Simulation summary

B$_7$AlN$_4$P$_4$ (space group P3m1, trigonal) was studied in PET-OMat-S (machine-learned potential), where its elastic stiffness constant C$_{44}$ equals 78.41 GPa, its Voigt-Reuss-Hill Poisson ratio ν$_{VRH}$ equals 0.273, its longitudinal acoustic velocity (polycrystalline average) equals 10.43 km s⁻¹, its polycrystalline shear wave velocity equals 5.832 km s⁻¹ and its Debye temperature from elastic wave velocities equals 913.2 K.
Within PBEsol, ZrSi$_2$O$_6$ (space group Cm, monoclinic) (on the lattice of ZrTi2O6) is found to have a lowest optical-branch frequency at the BZ center (negative for an imaginary mode) of -98.21 cm-1, a mean electronic dielectric constant ε$_∞$ of 4.373 and a zero-frequency electronic refractive index (directional average) of 2.091.
GaSnKF$_6$ (space group P312, trigonal) was studied in PET-MAD-S 1.6 (machine-learned potential), where its lowest optical-branch frequency at the BZ center (negative for an imaginary mode) equals -80.85 cm-1.
Within r2SCAN, Ba$_6$Te$_2$S$_3$Se (space group C2, monoclinic) is found to have a total (electronic + ionic) dielectric constant of 14.
Rh$_3$TaTi$_2$ (space group P4/mmm, tetragonal) was studied in SevenNet-l3i5 (machine-learned potential) (remark: without LO-TO splitting), where its highest-frequency Γ mode without LO–TO splitting equals 237 cm-1.
Within r²SCAN+rVV10, 2H-WSe$_2$ (space group P6$_3$/mmc, hexagonal) is found to have an average volume per atom of 21 Å³/atom. When WSe2 (P63/mmc) is measured, the volume is 20.26 Å³/atom (diffraction).
L12 Pt3Sn (space group Pm-3m) (+2% biaxial strain in the (001) plane, other dimensions held) was studied in HSE06, where its calculated band gap E$_g$ equals 0.0 eV.
Mn2PtGe (space group P4/mmm) was studied in MS-B86bl, where its net magnetic moment μ equals 1.4 Bohr magnetons per atom.
Within HSE06, ordered Ge$_{0.5}$Si$_{0.5}$O$_2$ (space group I4$_1$md, tetragonal) (-1% uniaxial strain along [110]) is found to have a calculated minimum direct energy gap of 5.333 eV.
AlTe (space group R3m, rhombohedral) (at 4 GPa) was studied in r²SCAN+rVV10, where its average volume per atom equals 28 Å³/atom.
Bi$_2$Ge$_2$O$_7$ (space group C2/m, monoclinic) (at 12 GPa) was studied in HSE06, where its average volume per atom equals 12 Å³/atom.
InScTe$_3$ (space group P2$_1$/m, monoclinic) was studied in optB88-vdW, where its B$_0$ equals 26 GPa.